{"formula": "TaZrMo2P4", "sg": "Pmm2", "xc": "r2SCAN", "V/N [Å³/atom]": 15.7}
{"formula": "NiAs-type vanadium phosphide", "case": "atoms initially in the NiAs-type arrangement", "xc": "r2SCAN", "V/N [Å³/atom]": 13.3, "measured": "volume 13.62 Å³/atom (diffraction)"}
{"formula": "RuCu2Al", "sg": "Pmmm", "xc": "r2SCAN+SOC", "V/N [Å³/atom]": 12.5}
{"formula": "ScAsS4", "sg": "P-1", "xc": "r2SCAN+D3(BJ)", "V/N [Å³/atom]": 22.6}
{"formula": "cubic gallium antimonide", "xc": "mBEEF", "V/N [Å³/atom]": 29.2}
{"formula": "PbTe2", "sg": "Pa-3", "xc": "PET-OMAD-S (machine-learned potential)", "V/N [Å³/atom]": 37.0}
{"formula": "NiAl (nickel monoaluminide)", "sg": "C2/m", "xc": "r2SCAN", "V/N [Å³/atom]": 11.9, "measured": "NiAl (Pm-3m): volume 11.96 Å³/atom (diffraction)"}
{"formula": "Zn4S2SeTe", "sg": "Pm", "case": "+0.8% [100] uniaxial strain", "xc": "PET-MAD-S 1.6+D3(BJ) (machine-learned potential)", "V/N [Å³/atom]": 22.2}
{"formula": "BaHgSn", "sg": "P-6m2", "xc": "r2SCAN", "V/N [Å³/atom]": 34.6, "measured": "BaHgSn (P63/mmc): volume 33.17 Å³/atom (diffraction)"}
{"formula": "Rb2Ga2Br5Cl", "sg": "P1", "xc": "r2SCAN", "V/N [Å³/atom]": 36.3}
{"formula": "BaSb2O6", "sg": "C2/m", "xc": "HISS", "V/N [Å³/atom]": 15.8, "measured": "BaSb2O6 (P-31m): volume 15.59 Å³/atom (294 K, diffraction)"}
{"formula": "Pb2ZnSSe2", "sg": "Imm2", "xc": "PET-MAD-S 1.6 (machine-learned potential)", "V/N [Å³/atom]": 24.8}
{"formula": "BaPdBi2", "sg": "Cmcm", "xc": "PET-MAD-S 1.6 (machine-learned potential)", "V/N [Å³/atom]": 31.1}
{"formula": "Cu2InGaS4", "sg": "I-4", "case": "+0.75% [110] uniaxial strain", "xc": "HSE06", "V/N [Å³/atom]": 20.3}
{"formula": "NbVS5", "sg": "Pnma", "xc": "HISS", "V/N [Å³/atom]": 30.1}
{"formula": "Rb2KNa3F6", "sg": "C2", "xc": "LDA", "V/N [Å³/atom]": 15.9}
{"formula": "ZnTiO3 (zinc metatitanate)", "sg": "P-1", "case": "biaxial ε_∥ = -1%, (001) plane", "xc": "rigid-ion Morse (force field)", "V/N [Å³/atom]": 13.9}
{"formula": "VPt3", "sg": "Pm-3m", "case": "-1% [111] uniaxial strain", "xc": "HSE06", "V/N [Å³/atom]": 14.8, "measured": "unstrained VPt3 (Pm-3m): volume 14.59 Å³/atom (diffraction)"}
{"formula": "W3MoS3Se5", "sg": "P3m1", "xc": "PET-OMAD-S+D3(BJ) (machine-learned potential)", "V/N [Å³/atom]": 17.9}
{"formula": "MgZn3S2Te2", "sg": "R3m", "xc": "LDA", "V/N [Å³/atom]": 23.8}
{"formula": "Al2GeS", "sg": "I-42d", "xc": "r2SCAN", "V/N [Å³/atom]": 21.9}
{"formula": "CaTlSbBr2F4", "sg": "C2", "xc": "r2SCAN", "V/N [Å³/atom]": 24.6}
{"formula": "ScZnGaIn", "sg": "Pmmm", "xc": "r2SCAN", "V/N [Å³/atom]": 18.4}
{"formula": "HfRu2Cd", "sg": "P4/mmm", "xc": "HSE06", "V/N [Å³/atom]": 16.4}